SnGeSi10 (space group Cm, monoclinic), -1.2% biaxial strain in the (001) plane / GGA-PBEsol / volume: 20.9 Å³ per atom
HfTa2CN2 (space group P-3m1, trigonal) / MACE-MPA-0 (machine-learned potential) / shear modulus (Hill average): 139.1 GPa / Young's modulus (Hill average): 361.4 GPa / elastic constant C11: 481.5 GPa / elastic constant C12: 197.4 GPa / elastic constant C13: 225.9 GPa / elastic constant C33: 439.8 GPa
titanium hafnium vanadium nitride Ti2Hf2VN5 (space group I4mm, tetragonal) / PET-OMat-S (machine-learned potential) / volume: 10.5 Å³ per atom
HgZn3Se2Te2 (space group Pmm2), +1.5% uniaxial strain along [100], other dimensions held / Stillinger-Weber (force field) / lowest optical phonon at the zone centre (negative if imaginary): 52.09 cm⁻¹
ordered RuGe0.75Sn0.25 (space group R3, rhombohedral) / HSE (remark: doubtful: the step to a band edge, which was taken from another method's bands, may not hold here) / theoretical smallest direct gap: 0.458 eV
Ni2Si (space group Fm-3m), on the lattice of Pd2Si / GGA-PBE / mean distance to the nearest neighbour: 2.481 Å / mean distance from the Ni site to its 4 nearest neighbours: 2.481 Å
CaMgGe (space group F-43m), -3% biaxial strain in the (111) plane, other dimensions held / GGA-PBEsol (remark: doubtful) / static permittivity: 16.6
cesium sodium manganese hydride CsNaMnH6 (space group F-43m, cubic) / PET-OMat-S+D3(BJ) (machine-learned potential) / energy of formation: -0.05 eV per atom
Na3OCl (space group Pm-3m), +2% biaxial strain in the (001) plane / MACE-MPA-0+D3(BJ) (machine-learned potential) / energy relative to the unstrained cell: 3.193 meV/atom / mean in-plane stress, positive in tension: 1.324 GPa
Si5Ge3 (space group P-43m), -2.25% uniaxial strain along [110] / SevenNet-0 (machine-learned potential) / energy relative to the unstrained cell: 3.336 meV/atom / uniaxial stress, positive in tension: -2.216 GPa
ordered Hf0.5Ti0.5Si (space group Pmc21, orthorhombic), +1.5% biaxial strain in the (001) plane / GGA-PBE / lattice constant a: 3.775 Å / lattice constant b: 5.219 Å / lattice constant c: 6.664 Å / density: 7.146 g/cm³ / mean distance to the nearest neighbour: 2.560 Å / shortest distance from Ti to its first shell of neighbours: 2.659 Å
ordered Hf0.25Ti0.75O2 (space group Cm, monoclinic), at 20 GPa / GGA-PBE / longest distance from Hf to its first shell of neighbours: 2.471 Å / change in volume: -12.41 %
rhombohedral LiNbO3 (space group R3c, rhombohedral) / HSE06@PBE / theoretical band gap: 5.45 eV [measured: optical gap 3.72 eV (single crystal, nominally pure, congruent composition (Li-deficient), optical transmission edge)]
CdMnAsCl (space group P3m1, trigonal), on the lattice of CdZnAsCl / PBE+D3(BJ) / net moment: 1.25 μB per atom
intermetallic MoW6Co (space group P-6m2, hexagonal) / GGA-PBEsol / volume: 15.3 Å³ per atom
tungsten molybdenum silicide WMo2Si6 (space group C222, orthorhombic), +1% uniaxial strain along [100] / PET-MAD-S 1.6 (machine-learned potential) / volume: 13.3 Å³ per atom
calcium hafnium tin oxide Ca2HfSnO6 (space group C2/m, monoclinic) / DFT-LDA / mean electron mass: 0.53 electron masses
MoSeO4 (space group P2/m, monoclinic), at 7.5 GPa / PW91 / density of states within about 0.4 eV of the Fermi level: 0.370 states/eV per atom / largest spin moment on one atom: 1.053 μB
BaCaHf2O6 (space group Pm) / GGA-PBEsol / mean electron mass: 0.56 electron masses
SrHfO3 (space group Pnma) / GGA-PBEsol / volume: 13.4 Å³ per atom
TiPt2NiSi4 (space group Pm), +2.4% biaxial strain in the (010) plane, other dimensions held / r²SCAN / density of states within about 0.2 eV of the Fermi level: 0.544 states/eV per atom
iron tantalum oxide FeTaO4 (space group F222, orthorhombic), +1.6% uniaxial strain along [100] / mBJ / largest spin moment on one atom: 4.066 μB [measured: unstrained FeTaO4 (P42/mnm): ordered moment 2.96 μB (for Fe, 77 K)]
intermetallic TiGa3 (space group Pm-3m, cubic), on the lattice of ScGa3 / GGA-PBEsol / density of states within about 0.2 eV of the Fermi level: 0.617 states/eV per atom / mean Fermi velocity: 5.141 10⁵ m/s
wurtzite GaP / GW (G0W0@PBE) / theoretical smallest direct gap: 2.018 eV [measured: GaP (wurtzite, P63mc): band gap 2.13 eV (nanostructure, 4 K)]
Y2TaNbO8 (space group C2), +1.5% uniaxial strain along [010] / mBJ / theoretical band gap: 4.44 eV
Ag2NiSn (space group P4/nmm), +3% biaxial strain in the (110) plane, other dimensions held / vdW-DF2 / density of states within about 0.2 eV of the Fermi level: 0.499 states/eV per atom
In2GaNAs2 (space group P3m1, trigonal) / GGA-PBEsol / density of states within about 0.2 eV of the Fermi level: 0.108 states/eV per atom
cadmium zinc oxide CdZn2O3 (space group P3m1, trigonal) / MACE-MPA-0 (machine-learned potential) / volume: 13.8 Å³ per atom
ordered Mg0.5Zn0.5O (space group Cm, monoclinic) / GGA-PBEsol (remark: without LO-TO splitting) / top optical phonon: 598 cm⁻¹
LaAgAu (space group P-6m2) / GGA-PBE / energy of formation: -0.59 eV per atom
platinum gold cadmium germanide Pt2Au2CdGe (space group P-6m2, hexagonal) / GGA-PBEsol / density of states within about 0.2 eV of the Fermi level: 0.399 states/eV per atom
intermetallic KLaBi (space group I4/mmm, tetragonal), +6.75% shear strain between [001] and [100] / PBE+D4 / density of states within about 0.2 eV of the Fermi level: 0.669 states/eV per atom